First-principles data

formula  space group  case  method  remark  result  experiment
EuPd2Si2  I4/mmm  -  r2SCANh  -  m_spin(Eu) 6.81 μ_B  -
Ba6SbB3S12  P21/c, No. 14  on the r2SCAN+rVV10 structure  r2SCANh  -  calculated Eg (direct) 3.42 eV  -
Mn4Nb2O9 (manganese niobium oxide)  P-3c1, No. 165  -  RPBE  -  static k value 27  static permittivity 16 (at microwave frequency)
K4Nb2S11 (potassium niobium sulfide)  Pca21, No. 29  -  HSE06 hybrid DFT  -  cell parameter a 13.416 Å; b-axis lattice constant 7.534 Å; c 18.313 Å  a = 13.107, b = 7.471, c = 17.966 Å (293 K, diffraction, on the paper's own axes)
alpha-Sm  R-3m  -  HSE06 hybrid DFT  perhaps far from converged in the k-mesh  TD 184 K  Debye temperature 166 K (rhombohedral, mean value)
Ti-Au compound TiAu2  I4/mmm, No. 139  -  optB88-vdW  -  m_spin(Ti) 0.48 μ_B  -
α-cadmium(II) sulfate  Pmn21, No. 31  -  vdW-DF3-opt2  -  cell parameter a 6.569 Å; b-axis lattice constant 4.708 Å; c 4.751 Å  a = 6.558, b = 4.698, c = 4.719 Å (diffraction, on the paper's own axes)
K2ZnSn2Se6 (potassium zinc tin selenide)  P4/ncc, No. 130  -  rVV10  -  cell parameter a 8.212 Å; c 19.907 Å  a = 8.151, c = 19.57 Å (293 K, diffraction)
jamesonite Pb4FeSb6S14  -  -  rev-vdW-DF2  -  volume 23 Å3/atom  volume 24.14 Å³/atom (diffraction)
orthorhombic chromium arsenide  -  -  HSEsol  -  formation energy from the elements -0.4 eV per atom  -
selenium tetrachloride  C2/c, No. 15  -  B3LYP  it relaxed far from the starting structure  calculated Eg (direct) 4.63 eV  -
copper  Fm-3m, No. 225  -  r2SCAN+rVV10  -  bulk elastic modulus 172 GPa  bulk modulus 137 GPa (fcc)
chalcopyrite copper gallium selenide  -  -  r2SCAN+rVV10  -  speed of sound for longitudinal waves 4.54 km/s; shear wave velocity 2.39 km/s; TD 283 K  Debye temperature 275 K (chalcopyrite)
BaAg2SnS4  I222  -  revPBE+D3  -  cell parameter a 6.858 Å; b-axis lattice constant 7.097 Å; c 7.919 Å  a = 6.854, b = 7.127, c = 8.117 Å (diffraction, on the paper's own axes)
Ba3P3O10Cl  Pca21  -  GGA-PBEsol  -  volume 16 Å3/atom  volume 16.64 Å³/atom (293 K, diffraction)
ErPdSb (erbium palladium antimonide)  F-43m, No. 216  -  SCAN  4f levels left out  calculated band gap Eg 0.4 eV  band gap 0.28 eV (polycrystal, Arrhenius slope of high-temperature resistivity)
orthorhombic lanthanum rhodate  -  -  GGA-PBEsol  -  volume 12 Å3/atom  volume 12.43 Å³/atom (294 K, diffraction)
half-Heusler ZrCoSb  -  -  rev-vdW-DF2  -  speed of sound for longitudinal waves 5.52 km/s; shear wave velocity 3.14 km/s; TD 390 K  longitudinal speed of sound 5.54 km/s (give or take 0.39, at room temperature, by ultrasonic pulse-echo, on a polycrystal), transverse speed of sound 3.192 km/s, Debye temperature 392 K (polycrystal, from elastic constants, from speeds of sound)
Y3Sc2Al3O12 garnet  -  -  HSE06 hybrid DFT  -  volume 12 Å3/atom  volume 11.55 Å³/atom (diffraction)
calomel (dimercury dichloride)  -  -  GGA-PBEsol  -  calculated band gap Eg 2.5 eV  band gap 3.5 eV
Na2CdGe2Se6  Cc, No. 9  on the r2SCAN+rVV10 structure  G₀W₀@PBE  -  calculated Eg (direct) 2.70 eV  -
K2FeGe3Se8  P21, No. 4  -  GGA-PBE  -  formation energy from the elements -0.5 eV per atom  -
villiaumite (sodium fluoride)  -  -  BLYP  -  cell parameter a 4.714 Å  a = 4.634 Å (villiaumite, rock salt, 298 K, X-ray diffraction)
strontium magnesium fluoride  P21, No. 4  on the r2SCAN structure  HISS  -  calculated Eg (direct) 10.28 eV  -